{"formula": "Hf6TaNbC8", "sg": "C2/m", "case": "-3% biaxial strain in the (001) plane", "xc": "DFT-PBEsol", "V/N [Å^3/atom]": 11.4}
{"formula": "Mo4SSe4Te3", "sg": "P3m1", "case": "+3% biaxial strain in the (0001) plane", "xc": "r²SCAN+rVV10", "remark": "without LO-TO splitting", "highest-frequency Γ mode without LO–TO splitting [cm⁻¹]": 388}
{"formula": "CuBiF4", "sg": "Cmmm", "case": "at 12 GPa", "xc": "DFT-PBE", "remark": "doubtful", "density of states N(E) averaged over approximately E_F ± 0.2 eV [states/eV per atom]": 0.353}
{"formula": "lithium metathioborate (LiBS2)", "sg": "R3m", "case": "8 GPa", "xc": "DFT-PBE", "directionally averaged hole effective mass (harmonic mean) [m_0]": 0.794}
{"formula": "Mg5 O6 Zn1", "sg": "C2/m", "case": "under uniaxial strain of -3.6% in the [100] direction, other dimensions fixed", "xc": "CHGNet 0.3.0 (machine-learned potential)", "E(ε) − E(0) [meV atom⁻¹]": 10.20, "σ (uniaxial, tension positive) [GPa]": -10.14}
{"formula": "N3 Nb1 Ta1 V1", "sg": "P-6", "case": "under biaxial strain of -3% in the (0001) plane", "xc": "DFT-PBE", "E(ε) − E(0) [meV atom⁻¹]": 40.52, "mean in-plane stress (negative in compression) [GPa]": -20.18}
{"formula": "anatase-type stannic oxide", "xc": "DFT-PBE", "lowest zone-center optical phonon frequency (negative if imaginary) [cm⁻¹]": 141.3}
{"formula": "open-framework silicon (Si24)", "case": "+3% equibiaxial strain in (100), other strain components zero", "xc": "GFN1-xTB (tight binding)", "remark": "doubtful", "m_e* [m_0]": 0.40, "experiment": "unstrained Si (Fd-3m): electron mass 0.26 mₑ (a conductivity mass)"}
{"formula": "ordered Zr0.5Ti0.5N", "sg": "R-3m", "xc": "DFT (LDA)", "density of states N(E) averaged over approximately E_F ± 0.2 eV [states/eV per atom]": 0.381, "average Fermi velocity [10⁵ m/s]": 6.992}
{"formula": "diamond-cubic Ge", "sg": "Fd-3m", "xc": "DFT-PBE", "Voigt–Reuss–Hill shear modulus [GPa]": 43.73, "modulus of elasticity (Hill average) [GPa]": 105.5, "elastic stiffness c11 [GPa]": 103.8, "elastic stiffness c12 [GPa]": 37.89, "elastic stiffness c44 [GPa]": 52.86, "VRH Poisson's ratio": 0.206, "experiment": "shear modulus 54.6 GPa, Young's modulus 132 GPa, C11 129.8 GPa (single crystal, 298 K), C12 49.4 GPa (298 K), C44 67.1 GPa (diamond structure), Poisson's ratio 0.28"}
{"formula": "tantalum dioxide (TaO2)", "case": "atomically thin sheet", "xc": "DFT-PBEsol", "remark": "without LO-TO splitting", "highest-frequency Γ mode without LO–TO splitting [cm⁻¹]": 612}
{"formula": "MgCdZn2Se4", "sg": "P3m1", "xc": "SevenNet-l3i5 (machine-learned potential)", "Voigt–Reuss–Hill shear modulus [GPa]": 16.80, "modulus of elasticity (Hill average) [GPa]": 45.12, "elastic stiffness c11 [GPa]": 69.49, "elastic stiffness c12 [GPa]": 38.04, "elastic stiffness c13 [GPa]": 32.47, "elastic stiffness c33 [GPa]": 87.70}
{"formula": "magnesium antimonide (Mg3Sb2)", "sg": "P-3m1", "xc": "DFT-r2SCAN", "remark": "without LO-TO splitting", "highest-frequency Γ mode without LO–TO splitting [cm⁻¹]": 251}
{"formula": "Ir1 Ru5", "sg": "P-6m2", "xc": "optB88-vdW", "density of states N(E) averaged over approximately E_F ± 0.2 eV [states/eV per atom]": 0.819}
{"formula": "Sm2CoSn3", "sg": "P6/mmm", "xc": "DFT-PBE", "enthalpy of formation [eV atom⁻¹]": -0.43}
{"formula": "Mo2 S8 V1 W1", "sg": "Imm2", "xc": "GFN1-xTB (tight binding)", "remark": "doubtful: it relaxed to a cell whose proportions differ from the given one's by over 8%", "density of states N(E) averaged over approximately E_F ± 0.4 eV [states/eV per atom]": 0.405, "Voigt–Reuss–Hill shear modulus [GPa]": 22.37, "modulus of elasticity (Hill average) [GPa]": 58.39, "VRH Poisson's ratio": 0.305}
{"formula": "Al1 Ga1 O3", "sg": "R-3", "case": "under uniaxial strain of +2.4% in the [0001] direction, other dimensions fixed", "xc": "DFT-PBE", "mean nearest-neighbor separation [Å]": 1.913, "min. Ga–1NN distance [Å]": 1.946, "distance from Ga to its farthest first-shell neighbor [Å]": 2.155}
{"formula": "HgCuTa2O6", "sg": "R32", "xc": "DFT-PBEsol", "density of states at the Fermi energy [states/eV per atom]": 0.158}
{"formula": "hexagonal close-packed technetium", "xc": "SevenNet-l3i5 (machine-learned potential)", "Voigt–Reuss–Hill shear modulus [GPa]": 54.03, "modulus of elasticity (Hill average) [GPa]": 152.7, "elastic stiffness c11 [GPa]": 360.7, "elastic stiffness c12 [GPa]": 266.0, "elastic stiffness c13 [GPa]": 243.9, "elastic stiffness c33 [GPa]": 397.7, "experiment": "shear modulus 123 GPa (hcp, polycrystal, 298 K), Young's modulus 328 GPa (hcp, polycrystal, 78 K)"}
{"formula": "germanium monosulfide (GeS)", "case": "atomically thin sheet, in-plane strain: -3%, biaxial", "xc": "HSE06@PBE", "theoretical band gap E_g [eV]": 1.81}
{"formula": "Pt1 W1", "sg": "Pmma", "case": "under biaxial strain of -1% in the (100) plane", "xc": "DFT-r2SCAN", "V/N [Å^3/atom]": 15.1}
{"formula": "thallium tetrafluoroaluminate (TlAlF4)", "sg": "P4/mmm", "case": "under uniaxial strain of +3% in the [001] direction, other dimensions fixed", "xc": "DFT-PBEsol", "theoretical band gap E_g [eV]": 4.08}
{"formula": "Ta3 W5", "sg": "Pmmm", "xc": "MS2", "density of states N(E) averaged over approximately E_F ± 0.2 eV [states/eV per atom]": 0.487}
{"formula": "ordered W0.25Mo0.75O3", "sg": "Pm", "xc": "rev-vdW-DF2", "V/N [Å^3/atom]": 12.7}
{"formula": "I3 In4 Sb3", "sg": "P2/m", "case": "under biaxial strain of -2.25% in the (001) plane", "xc": "WC", "density of states at the Fermi energy [states/eV per atom]": 0.342, "E(ε) − E(0) [meV atom⁻¹]": 4.790, "mean in-plane stress (negative in compression) [GPa]": -1.129}
{"formula": "Ca1 S6 Sb2 Ti1", "sg": "R3", "xc": "DFT-PBEsol", "ρ [g/cc]": 3.798, "mean nearest-neighbor separation [Å]": 2.507, "unit cell dimension a [Å]": 6.708, "unit cell dimension c [Å]": 17.63, "mean distance between the calcium site and the 6 closest atoms [Å]": 2.784}
{"formula": "HfLi", "sg": "P-6m2", "xc": "DFT-PBE", "V/N [Å^3/atom]": 20.7}
{"formula": "S1 Se2 Zn3", "sg": "Cmc21", "case": "under biaxial strain of -1.5% in the (100) plane", "xc": "DFT-PBEsol", "m_e* [m_0]": 0.12}
{"formula": "Al1 Ga1 In1 P3", "sg": "C2221", "xc": "DFT (LDA)", "remark": "doubtful: it includes the strain energy of another functional's geometry", "energy relative to the ordered Imm2 structure [meV atom⁻¹]": 0.496}
{"formula": "As1 Cl1 Mn2", "sg": "P-6m2", "xc": "DFT-HSE06", "net spin moment [Bohr magnetons per atom]": 0.00}
{"formula": "Al5GaP6", "sg": "P31m", "case": "+1.6% biaxial strain in the (0001) plane, other dimensions held", "xc": "PET-MAD-S 1.6 (machine-learned potential)", "remark": "without LO-TO splitting", "highest-frequency Γ mode without LO–TO splitting [cm⁻¹]": 417}
{"formula": "N7 Sc4 Y3", "sg": "C2/m", "case": "ordering with C2/m symmetry, 52% of pairs unlike", "xc": "PET-OMAD-S (machine-learned potential)", "energy measured from that of the C2/m ordering with an unlike-pair fraction of 48% [meV atom⁻¹]": 8.276}